1. niccolite (NiAs): DFT (PBE) V/N 14.5 A^3/atom; vs experimental value: volume = 14.07 Å³/atom (diffraction)
2. monoclinic ordered Hg<sub>0.5</sub>Cd<sub>0.5</sub>O (C2/m): r2SCANh V/N 16.0 A^3/atom; vs experimental value: volume = 15.04 Å³/atom (diffraction)